Calculated properties

compound  symmetry  case  functional  result  experimental value
monoclinic ordered InSe0.25S0.75  Pm  -  DFT (PBEsol)  lattice constant a 4.405 Å; lattice constant b 3.994 Å; lattice constant c 10.79 Å; density 5.550 g/cm³; mean distance to the nearest neighbour 2.542 Å; β of the conventional cell 90.32 °  -
tetragonal Bi2MnFeO6  P4/mmm  at a pressure of 8 GPa  DFT (PBE)  lattice constant a 3.804 Å; lattice constant c 7.695 Å; density 9.314 g/cm³; mean distance to the nearest neighbour 2.059 Å; shortest distance from Mn to its first shell of neighbours 1.902 Å; longest distance from Mn to its first shell of neighbours 1.904 Å  -
rhombohedral Mn3Co3S8  R-3m  -1.2% equibiaxial strain in (0001)  DFT (PBE)  lattice constant a 6.644 Å; lattice constant c 16.78 Å; density 4.646 g/cm³; mean distance to the nearest neighbour 2.190 Å; shortest distance from Mn to its first shell of neighbours 2.333 Å; longest distance from Mn to its first shell of neighbours 2.344 Å  -
orthorhombic AgLiTa2S6  Cmmm  at a pressure of 3 GPa  r2SCAN meta-GGA  lattice constant a 9.061 Å; lattice constant b 9.076 Å; lattice constant c 4.723 Å; density 5.722 g/cm³; mean distance to the nearest neighbour 2.463 Å; shortest distance from Ta to its first shell of neighbours 2.361 Å  -
monoclinic CoNi3Ge2Si2  Pm  +3% equibiaxial strain in (001)  DFT (PBEsol)  lattice constant a 5.451 Å; lattice constant b 3.356 Å; lattice constant c 5.554 Å; density 7.133 g/cm³; mean distance to the nearest neighbour 2.308 Å; shortest distance from Co to its first shell of neighbours 2.245 Å  -
orthorhombic VWO5  Pmm2  -  DFT (PBE)  lattice constant a 3.842 Å; lattice constant b 12.29 Å; lattice constant c 3.831 Å; density 5.779 g/cm³; mean distance to the nearest neighbour 1.830 Å; shortest distance from V to its first shell of neighbours 1.635 Å  -
orthorhombic WTiO4  Cmmm  -1.5% equibiaxial strain in (100)  DFT (PBEsol)  lattice constant a 6.659 Å; lattice constant b 6.748 Å; lattice constant c 2.792 Å; density 7.827 g/cm³; mean distance to the nearest neighbour 1.950 Å; longest distance from O to its first shell of neighbours 1.994 Å  -
tetragonal ordered Cd0.5Hg0.5Se  P-4m2  +1% equibiaxial strain in (001)  DFT (PBEsol)  lattice constant a 4.376 Å; lattice constant c 6.007 Å; density 6.799 g/cm³; mean distance to the nearest neighbour 2.649 Å; shortest distance from Cd to its first shell of neighbours 2.644 Å; longest distance from Cd to its first shell of neighbours 2.644 Å  -
trigonal ZrSe2  P-3m1  -2% uniaxial strain parallel to [1-100]  PBE+D3(BJ)  lattice constant a 3.681 Å; lattice constant c 6.031 Å; density 5.776 g/cm³; mean distance to the nearest neighbour 2.668 Å; shortest distance from Se to its first shell of neighbours 2.668 Å; longest distance from Se to its first shell of neighbours 2.681 Å  unstrained ZrSe2 (P-3m1): density 5.47 g/cm³; unstrained ZrSe2 (hexagonal, P-3m1): a = 3.774, c = 6.131 Å (single crystal)
monoclinic Pt3Cd3Sn2  Pm  +1% uniaxial strain parallel to [001]  DFT (PBEsol)  lattice constant a 5.710 Å; lattice constant b 4.274 Å; lattice constant c 6.315 Å; density 12.51 g/cm³; mean distance to the nearest neighbour 2.709 Å; shortest distance from Sn to its first shell of neighbours 2.635 Å  -
hexagonal CsLuS2  P63/mmc  -1.5% equibiaxial strain in (0001)  DFT (PBEsol)  lattice constant a 3.894 Å; lattice constant c 15.92 Å; density 5.911 g/cm³; mean distance to the nearest neighbour 2.854 Å; shortest distance from Cs to its first shell of neighbours 3.380 Å; longest distance from Cs to its first shell of neighbours 3.380 Å  unstrained CsLuS2 (P63/mmc): a = 3.98 Å
orthorhombic RbPtVF6  Imma  -  PBE+U  lattice constant a 7.312 Å; lattice constant b 7.839 Å; lattice constant c 10.72 Å  -